{"compound": "CsNaCdO2", "space_group": "C2/m", "method": "r²SCAN", "heat of formation [eV/atom]": -1.30}
{"compound": "BaNi2V2O8", "space_group": "R-3", "experiment": "volume = 12.55 Å³/atom (diffraction)", "method": "r²SCAN", "volume [Å³ per atom]": 12.6}
{"compound": "tetragonal Br₄CdTl₂", "space_group": "P4₂/mcm", "method": "r²SCAN", "magnetic moment [μB/atom]": 0.00}
{"compound": "tetragonal MnO₄V", "space_group": "I4₁md", "method": "PBE+U", "heat of formation [eV/atom]": -2.11}
{"compound": "BaCu(SeO3)2", "space_group": "C2/c", "method": "r²SCAN", "heat of formation [eV/atom]": -1.44}
{"compound": "La2YMn3P3O3", "space_group": "Pmmn", "system": "gap: own, wavelength: 589, thickness: 500", "method": "r2SCAN with independent particles and r2SCAN's gap, where absorption reaches 1 per μm", "remark": "by direct transitions alone, 0.34 eV above the indirect gap", "absorption onset (α = 1 μm⁻¹) [eV]": 1.20}
{"compound": "tetragonal NaYMo₂O₈ (sodium yttrium molybdate)", "space_group": "P422", "method": "r²SCAN", "volume [Å³ per atom]": 12.5}
{"compound": "CoB2", "space_group": "Fm-3m", "method": "PBE", "calculated band-gap energy [eV]": 0.00}
{"compound": "tetragonal BeCu₂S₄Ti", "space_group": "P4̄2m", "method": "r2SCAN+rVV10", "heat of formation [eV/atom]": -0.82}
{"compound": "triclinic Na₃Ni₄O₈", "space_group": "P1", "method": "PBE+U", "density ρ [g/cm3]": 4.37, "N(E_F) [per eV per atom]": 0.20}
{"compound": "RbHgF4", "space_group": "I41/amd", "system": "transition: Néel", "method": "r2SCAN fit to orders, Monte Carlo", "Néel temperature from energy mapping [K]": 71}
{"compound": "Si", "space_group": "P2/m", "experiment": "Si (Fd-3m): volume = 20.02 Å³/atom (diffraction)", "method": "r²SCAN", "volume [Å³ per atom]": 22.4}
{"compound": "Fe7Sb", "space_group": "Im-3m", "method": "r²SCAN", "max. atomic moment [μB]": 2.92, "saturation magnetic polarisation J_s [T]": 2.10, "unsigned degree of spin polarisation at E_F [%]": 24, "lowest energy among non-FM spin configurations, referenced to FM [meV per magnetic atom]": 236}
{"compound": "rhombohedral YOBr (yttrium oxybromide)", "space_group": "R3̄m", "method": "QSGW with the vertex", "QP energy gap at the vertex-corrected QSGW level [eV]": 6.57, "minimum direct band gap from QSGW with vertex corrections [eV]": 6.88}
{"compound": "orthorhombic NaS₃Ta", "space_group": "Cmcm", "method": "HSE06", "calculated minimum direct band gap [eV]": 0.53}
{"compound": "KAgTa2O6", "space_group": "Fm-3m", "system": "start: r²SCAN", "method": "GW (G0W0 from r2SCAN)", "calculated band-gap energy [eV]": 3.81}